Calculated properties

compound & space group & system & method & remark & result & measured \\
\hline
trigonal MgCdSSe & P3m1 & (0001) plane strained biaxially by +3% & PBEsol & - & E_strained − E_unstrained 11.37 meV/atom; direction-averaged in-plane stress σ_ip (positive for tension) 2.323 GPa & - \\
tetragonal lithium aluminum selenide & I-42d & - & LDA & doubtful: it includes the strain energy of another functional's geometry & E_f -1.07 eV atom⁻¹ & - \\
ZnO & R3m & - & rigid-ion Morse (force field) & - & lowest optical-branch frequency at the BZ center (negative for an imaginary mode) 62.78 cm⁻¹ & - \\
monoclinic Zn5S2SeTe2 & C2/m & - & r2SCAN & - & density of electronic states g(E) within roughly 0.2 eV on either side of the Fermi level 0.112 states/eV per atom & - \\
Heusler NbRu2Al & - & uniaxially strained by +1% along [111] & AM05 & - & average volume per atom 14.4 Å³/atom & unstrained NbRu2Al (Fm-3m): volume = 14.43 Å³/atom (diffraction) \\
monoclinic Li2ZnSc2Se4S & Cm & - & PBEsol & - & average volume per atom 24.3 Å³/atom & - \\
trigonal LaPbSbO6 & P312 & at 10 GPa & MACE-MPA-0+D3(BJ) (machine-learned potential) & - & average volume per atom 13.9 Å³/atom & - \\
monoclinic LaYTa2O8 & C2 & - & HSE06+BSE & doubtful & electron–hole binding energy of the lowest direct excitonic state 0.879 eV; optical gap (lowest bright exciton) 5.288 eV; refractive index at 589 nm including excitonic effects 2.161 & - \\
orthorhombic aluminum oxychloride & Pmmn & - & r²SCAN+D3(BJ) & - & largest normal-mode wavenumber at the simulation cell's Brillouin-zone center 820.1 cm⁻¹ & - \\
tetragonal ZrCoGe2 & P4/nmm & - & r2SCAN & - & unit-cell edge length a 3.780 Å; c lattice constant 8.959 Å; mass density 7.664 g/cm^3; nearest-neighbor distance averaged over all atoms 2.542 Å & - \\
tetragonal HfTiZn2 & P4mm & - & HSE06 & - & density of electronic states g(E) within roughly 0.2 eV on either side of the Fermi level 0.502 states/eV per atom; average band velocity magnitude at E_F 4.478 10⁵ m/s & - \\
trigonal SrAg2Se2 & P-3m1 & - & r2SCAN & - & unit-cell edge length a 4.441 Å; c lattice constant 7.274 Å; mass density 6.167 g/cm^3; nearest-neighbor distance averaged over all atoms 2.817 Å & - \\
orthorhombic MgLu2O4 & Cmce & - & SevenNet-0 (machine-learned potential) & - & average volume per atom 12.3 Å³/atom & - \\
orthorhombic PbCd4Te5 & Imm2 & - & GAM & - & E_f -0.35 eV atom⁻¹ & - \\
cubic Hf2MoPt & Fm-3m & - & PBEsol+DMFT & - & max. long-lived d moment (PM state) 0.057 μ_B; largest instantaneous d-shell moment m_inst 1.641 μ_B; quasiparticle mass enhancement 1/Z 1.021 & - \\
trigonal PbCdSnS3 & P3m1 & - & MS2 & - & calculated direct gap E_g,dir 0.587 eV & - \\
tetragonal Ca2RuNiGe2 & P-4m2 & - & HISS & - & average volume per atom 19.5 Å³/atom & - \\
SrCaZnGa & Amm2 & - & r2SCAN & - & calculated band gap E_g 0.00 eV & - \\
tetragonal beryllium telluride & P42/mnm & at 1 GPa & r2SCAN & - & volume strain ε_V -1.762 % & - \\
ZrTi2N3 & P4/nmm & - & PBEsol & - & elastic tensor component C33 578.8 GPa; elastic tensor component C44 146.9 GPa; ν_VRH 0.231; longitudinal sound velocity v_l (polycrystalline) 9.150 km s⁻¹; transverse sound velocity v_t of the polycrystalline aggregate 5.411 km s⁻¹; elastic Debye temperature θ_D 821.6 K & - \\
tetragonal La4Pd3O8 & I4/mmm & - & MACE-MPA-0 (machine-learned potential) & - & elastic tensor component C44 7.07 GPa; ν_VRH 0.392 & - \\
orthorhombic CsRb3TeSe & I212121 & - & r²SCAN+D3(BJ)-ATM & - & m_h* (harmonic average over directions) 2.174 m_0; largest normal-mode wavenumber at the simulation cell's Brillouin-zone center 101.2 cm⁻¹; excess enthalpy over a mechanical mixture of P-4m2 CsRb3Te2 and P-4m2 CsRb3Se2 5.473 meV/atom & - \\
Ir2CuAl & Fm-3m & - & LDA & - & lowest optical-branch frequency at the BZ center (negative for an imaginary mode) 139.2 cm⁻¹ & - \\
monoclinic Ga2Se2S & Cm & - & HSE06+D3(BJ) & - & E_f -0.69 eV atom⁻¹ & - \\
cubic PtCo3 & Pm-3m & - & HSE06 & - & average volume per atom 12.9 Å³/atom & - \\
tetragonal Al3Sc2Au2Zn & P-4m2 & - & SevenNet-l3i5 (machine-learned potential) & - & modulus of rigidity (Hill average) 19.30 GPa; E_VRH 54.37 GPa; elastic tensor component C11 127.6 GPa; elastic tensor component C12 88.89 GPa; elastic tensor component C13 85.09 GPa; elastic tensor component C33 120.6 GPa & - \\
Rb2HfCl6 & R-3 & - & r²SCAN+D3(BJ)-ATM & - & static relative permittivity 6.7 & - \\
O3-sodium cobalt oxide & R-3m & (0001) plane strained biaxially by +2% & r2SCAN & - & average volume per atom 9.5 Å³/atom & - \\
tetragonal ZrAu5P & P4/mmm & - & PBEsol & - & bulk modulus K 137 GPa & - \\
Ti3Ta3Al2C4 & P-3m1 & - & PBEsol & - & electrical resistivity at 300 K 46.0 uOhm cm & - \\
Hf4N & Pm-3m & - & PBEsol & - & density of electronic states g(E) within roughly 0.2 eV on either side of the Fermi level 0.850 states/eV per atom; directionally averaged bare plasma frequency 4.435 eV; ρ_0λ averaged over transport directions 10.36 10⁻¹⁶ Ω m² & - \\
tetragonal Zn2STe & P-4m2 & uniaxially strained by +1.6% along [001] & Stillinger-Weber (force field) & - & average volume per atom 24.4 Å³/atom & - \\